Compound; Symmetry; Case; Functional; Cell volume per atom [Å³ per atom]; experimental value
Cu5Sn; R32; -; HSE; 13.6; -
TaNbAs4; P2/m; 1 + 1 superlattice; GGA-PBEsol; 17.7; -
lautite (CuAsS); Pnma; -; MACE-MPA-0 (machine-learned potential); 20.1; volume = 19.37 Å³/atom (diffraction)
scheelite-type CaMoO4; I41/a; -; PET-OMat-S (machine-learned potential); 13.4; volume = 12.99 Å³/atom (298 K, diffraction)
ZrSeS; R3m; 4 + 4 superlattice; LDA; 22.7; -
chalcopyrite CuAlSe2; -; -; r2SCAN+D3(BJ); 21.3; volume = 21.54 Å³/atom (diffraction)
Ta3Al; Cmcm; -; GGA-PBEsol; 17.1; -
MgZnS2; P3m1; 2 + 2 superlattice; HISS; 21.0; -